Formula; Space group; System; experiment; Functional; Remark; Result
AgCd2AlS4; I-42m; -; -; AM05; doubtful; reciprocal of the direction-averaged inverse hole effective mass 0.700 mₑ
Cd4SnTe5; No. 166; -; -; MACE-MPA-0 (machine-learned potential); -; formation energy per atom -0.3 eV per atom
Hg6SeTe5; No. 25; -; -; r²SCAN+rVV10; -; mean atomic volume 34 A^3/atom
LuScTiCo3; No. 12; -; -; vdW-DF; -; "D(E) averaged from about 0.4 eV below to about 0.4 eV above EF 0.680 states/eV per atom; spin polarization near the Fermi level 8.08 %; largest atomic spin magnetic moment 0.531 μB"
Ti2Al; Immm; -; -; DFT (r2SCAN); -; "D(E) averaged from about 0.2 eV below to about 0.2 eV above EF 0.666 states/eV per atom; average electron speed at the Fermi level 2.637 10⁵ m/s; Drude plasma energy ħω_p averaged over directions 3.206 eV; (ρλ)_avg over directions 19.94 10⁻¹⁶ Ω m²"
ZrVNb2N4; No. 156; -; -; MACE-MPA-0 (machine-learned potential); without LO-TO splitting; maximum zone-center phonon frequency (no LO-TO splitting) 606 cm⁻¹
VPtGe; No. 11; +3% equibiaxial strain in (100); -; PET-OMat-S (machine-learned potential); -; lowest Γ-point phonon frequency excluding acoustic modes (imaginary reported as negative) 82.49 cm⁻¹
SnSi5; No. 119; +2.4% [110] uniaxial strain; -; DFT (r2SCAN); -; "energy relative to the unstrained structure 4.525 meV/atom; uniaxial stress (+ tensile, − compressive) 2.761 GPa"
VRh2; No. 63; -; -; DFT-PBEsol; -; formation energy per atom -0.3 eV per atom
GaAs; P63/mmc; -; GaAs (F-43m): volume 22.59 Å³/atom (diffraction); DFT-PBEsol; -; mean atomic volume 19 A^3/atom
W2InSi3; P4mm; -; -; DFT-PBEsol; -; mean atomic volume 15 A^3/atom
Mg5ZnTe6; P-31m; +1% uniaxial strain along [0001]; -; PET-MAD-S 1.6 (machine-learned potential); -; mean atomic volume 26 A^3/atom
wurtzite GaN; P63mc; +4.5% shear strain between [0001] and [1-100]; "unstrained GaN (P63mc): electron mobility 1300 cm²/(V s) (bulk); unstrained GaN (wurtzite, P63mc): hole mobility 30 cm²/(V s)"; PBEsol on HSE06 bands + spin-orbit coupling; -; "electron mobility averaged over all directions at 300 K 1719 cm²/(V s); directionally averaged hole mobility at 300 K 145.3 cm²/(V s)"
Rb3AsSe4; No. 217; -; -; DFT-PBEsol; -; "lowest Γ-point phonon frequency excluding acoustic modes (imaginary reported as negative) 42.67 cm⁻¹; birefringence (ne − no) 0.000"
ε-Ti2N; No. 136; uniaxially strained by +1.5% along [110], zero transverse strain; -; DFT (r2SCAN); -; "D(E) averaged from about 0.2 eV below to about 0.2 eV above EF 0.465 states/eV per atom; energy relative to the unstrained structure 3.562 meV/atom; uniaxial stress (+ tensile, − compressive) 5.979 GPa"
Al4PAsSb2; No. 160; -; -; mBEEF; -; mean atomic volume 25 A^3/atom